DFT results

thallous molybdate (Tl₂MoO₄) in C2, #5 by r2SCAN+rVV10 → volume 18.6 Å³/atom; vs expt.: Tl2MoO4 (P-3m1): volume = 19.68 Å³/atom (350 K, diffraction)
ordered In₁.₅Ga₀.₅O₃ in Ia-3, #206 by r2SCAN → volume 12.3 Å³/atom
Ba₂CuPd in R3m, #160 by r2SCAN → volume 37.2 Å³/atom
As₂TeY₃ in I4/mmm, #139 by r2SCAN → volume 26.2 Å³/atom
BaRh₂Zn₃ in Cmcm, #63 by r2SCAN+rVV10 → volume 19.1 Å³/atom
BN₁₅Ti₁₆ in Im-3m, #229, spin polarization neglected by r2SCAN → volume 9.6 Å³/atom
Co₃Ga₂Mn in P4/nmm, #129 by r2SCAN → volume 11.6 Å³/atom
NiSbTm in F-43m, #216 by r2SCAN+rVV10 → volume 20.1 Å³/atom; vs expt.: volume = 20.26 Å³/atom (diffraction)
ordered Hf₂.₅Zr₀.₅C₂ in C2/m, #12 by r2SCAN → volume 15.0 Å³/atom
Hg₃SSe₂ in Imm2, #44 by PBEsol → volume 27.6 Å³/atom
chromatite (calcium chromate(VI)) by HSE06 → volume 13.7 Å³/atom; vs expt.: volume = 13.89 Å³/atom (diffraction)
Fe₁₃Ni₃ in Amm2, #38 by r2SCAN → volume 11.6 Å³/atom
HfZrN in P3m1 by r2SCAN → volume 15.9 Å³/atom
NiPrSn₂ in Cmcm, #63 by r2SCAN → volume 23.0 Å³/atom
Co₃Sn₄ in C2/m, #12 by r2SCAN → volume 17.9 Å³/atom
Mg2OsCu3 in R-3m by r2SCAN → volume 14.5 Å³/atom
HfSiV in P4/nmm, #129 by r2SCAN → volume 15.8 Å³/atom
ordered CdTe₀.₇₅S₀.₂₅ in Pmm2, #25 by r2SCAN+rVV10 → volume 31.9 Å³/atom
In₃Se₄Tl in I422, #97 by r2SCAN → volume 28.6 Å³/atom
YTaGe in P4/nmm by PBEsol → volume 20.5 Å³/atom
Cl₆Cs₂RbSb in Fm-3m, #225 by r2SCAN+rVV10 → volume 36.4 Å³/atom
Sr3MgZr4(AsO4)8 in Cm, no spin by r2SCANh → volume 14.5 Å³/atom
CsGaO₂ in Fd-3m, #227 by HSE06 → volume 18.7 Å³/atom
Dy₅Ge₂In in I4/mcm, #140 by r2SCAN → volume 26.3 Å³/atom